Computed values

At the HSE06 level, Cu2HgGeS3Te (space group Cm) shows a calculated widest gap in the density of states around E_F of 0.855 eV and a calculated HOMO-LUMO gap of 0.855 eV.
According to DD-r²SCANH, a neutral Mo interstitial in WMoSe4 (space group P-6m2) (24-atom cell) (remark: doubtful) has a calculated widest gap in the density of states around E_F of 0.300 eV, a total spin moment per cell of 0.500 μ_B and a largest local magnetic moment (spin contribution) of 0.136 μ_B. Measurements on Mo0.5W0.5Se2 (monolayer, P63/mmc) find an optical gap of 1.63 eV (monolayer, 12 K, photoluminescence).
At the PBEsol+U level, Nb substituting for V in CsVN2 (space group Fd-3m) (1 in 8) shows a calculated widest gap in the density of states around E_F of 0.887 eV and a calculated HOMO-LUMO gap of 0.887 eV.
At the HSE06 level, a substitutional Ta impurity at the Ga site (Ta_Ga) in Ga2S2Te (space group I41md) (on 1 of 16 sublattice sites) (remark: doubtful) shows a calculated widest gap in the density of states around E_F of 1.377 eV.
According to DD-PBE0, Ag2SiS3 (space group P21/c) has a calculated widest gap in the density of states around E_F of 2.615 eV and a calculated HOMO-LUMO gap of 2.615 eV.
At the HSE06 level, a neutral Sn interstitial in Pb3Sn3Se2Te4 (space group P-1) (36-atom cell) shows a calculated widest gap in the density of states around E_F of 0.287 eV and a calculated HOMO-LUMO gap of 0.287 eV.
At the DD-r²SCANH level, a substitutional Se impurity at the O site (Se_O) in Sn2OF5 (space group C2/m) (on 1 of 4 sublattice sites) shows a calculated widest gap in the density of states around E_F of 5.007 eV and a calculated HOMO-LUMO gap of 5.007 eV.
According to DD-RSH-CAM, Ru substituting for Si in Bi2Si3O9 (space group P63/m) (1 in 6) has a calculated widest gap in the density of states around E_F of 5.289 eV and a calculated HOMO-LUMO gap of 5.289 eV.
At the HSE06 level, a neutral In monovacancy (V_In) in Sc2InN3 (space group P2/m) (24-atom simulation cell) (remark: doubtful: the moment doesn't fit the electron count, so bands are partly filled on this k-mesh) shows a calculated widest gap in the density of states around E_F of 0.592 eV, a calculated HOMO-LUMO gap of 0.000 eV, a total spin moment per cell of 1.999 μ_B and a largest local magnetic moment (spin contribution) of 0.426 μ_B.
At the PBEsol level, a substitutional Hg impurity at the Zn site (Hg_Zn) in Mg3ZnO4 (space group Imm2) (on 1 of 8 sublattice sites) shows a calculated widest gap in the density of states around E_F of 1.898 eV and a calculated HOMO-LUMO gap of 1.898 eV.
At the MVS level, antifluorite dimagnesium silicide shows a calculated widest gap in the density of states around E_F of 0.620 eV and a calculated HOMO-LUMO gap of 0.620 eV. When it is measured, the band gap is 0.77 eV (antifluorite, 0 K).
At the TM level, a substitutional As impurity at the P site (As_P) in KGaPH (space group P3m1) (on 1 of 9 sublattice sites) shows a calculated widest gap in the density of states around E_F of 1.880 eV and a calculated HOMO-LUMO gap of 1.880 eV.